Calculated properties

TaMnIr2 (I4/mmm) was studied in r2SCAN, where its density equals 17.10 g/cm³, its energy above competing phases equals -46 meV/atom, its cohesive energy equals 6.97 eV/atom and its states at Fermi level equals 0.26 per eV per atom.
Within the study of doping limits (r2SCAN, against HSE06's band edges), Pr3TmO6 (R-3) is found to have a p-type doping limit above the valence-band top of 0.63 eV.
Within G0W0 with spin-orbit coupling, Cs2SnTe4 (Pnma) is found to have a theoretical band gap of 1.35 eV.
Sr3Au2 (R-3) was studied in r2SCAN, where its volume equals 33.3 Å³ per atom. Experimentally, it has a volume of 32.59 Å³/atom (diffraction).
Within r2SCAN, the (210) surface of sulvanite-type Cu3TaSe4 (P-43m) is found to have a surface energy of 0.63 J/m².
Within r2SCAN, the (010) face of bismutocolumbite (BiNbO4) is found to have a surface energy of 0.68 J/m².
Within r2SCAN, Ba2Ge2Se5 (Pnma) is found to have a bulk modulus of 26 GPa.
Within r2SCAN, FeCoP (Pnma) is found to have a largest atomic moment of 2.15 μB, a magnetisation of 0.78 T, a size of the spin polarisation at Fermi level of 42 % and a lead of parallel spins over the best other order of 32 meV per magnetic atom.
Within r2SCAN, Pd5Zn2P (Pbam) is found to have a bulk modulus of 152 GPa.
Within r2SCAN, CaAg6Ga2 (P4/mmm) is found to have a theoretical band gap of 0.00 eV.
The (10-11) surface of HfZr3 (P6/mmm) was studied in r2SCAN, where its work function equals 3.56 eV.
Co4Pd5 (301) (I4/mmm) was studied in r2SCAN, where its surface energy equals 1.65 J/m².